Simulation summary

antifluorite K2O (No. 225) / HSE06 hybrid DFT / lattice constant a: 6.396 Å / density: 2.391 g/cm³ / mean distance to the nearest neighbour: 2.769 Å / mean distance from K to its 4 nearest neighbours: 2.769 Å; vs expt.: a = 6.436 Å (anti-fluorite, 298 K), density = 2.35 g/cm³ (cubic, 298 K)
TiV2Mn (No. 71) / DFT (PBEsol) / lattice constant a: 2.921 Å / lattice constant b: 4.121 Å / lattice constant c: 8.541 Å / density: 6.612 g/cm³ / mean distance to the nearest neighbour: 2.488 Å / shortest distance between two atoms: 2.476 Å
Mg4GaHg11Te16 (I-42m) / r2SCAN meta-GGA / lattice constant a: 13.07 Å / lattice constant c: 13.09 Å
CaHI (No. 129) / HSE06+D3 / lattice constant a: 3.994 Å / lattice constant c: 9.082 Å / density: 3.850 g/cm³ / mean distance to the nearest neighbour: 2.639 Å / mean spacing of the layers: 9.082 Å; vs expt.: a = 4.024 Å (powder, Guinier X-ray diffraction), density = 3.76 g/cm³ (PbFCl type)
Ba3SrMg8 (No. 156), K-for-Ba substitution (next to 3 Ba, 12 Mg and 1 Sr), sublattice concentration 1/9 / r2SCAN meta-GGA / lattice constant a: 6.608 Å / lattice constant c: 10.57 Å / mean distance from the doped site to its 16 nearest neighbours: 3.914 Å / change in volume per atom: -0.018 %
delafossite LaCuO2, Be-for-Cu substitution, x_Be = 25% / r2SCAN meta-GGA / lattice constant a: 3.900 Å / lattice constant c: 16.24 Å / mean distance from the doped site to its 2 nearest neighbours: 1.460 Å / change in volume per atom: -1.470 %
tetragonal SnO, Te-for-Sn substitution, sublattice concentration 1/16 / r2SCAN+rVV10 / lattice constant a: 3.852 Å / lattice constant c: 4.741 Å / mean distance from the doped site to its 4 nearest neighbours: 2.176 Å / change in volume per atom: 2.705 %
beta-BeO, Br-for-O substitution, sublattice concentration 1/32 / r2SCAN meta-GGA / lattice constant a: 4.681 Å / lattice constant c: 2.720 Å / mean distance from the doped site to its 4 nearest neighbours: 2.127 Å / change in volume per atom: 4.776 %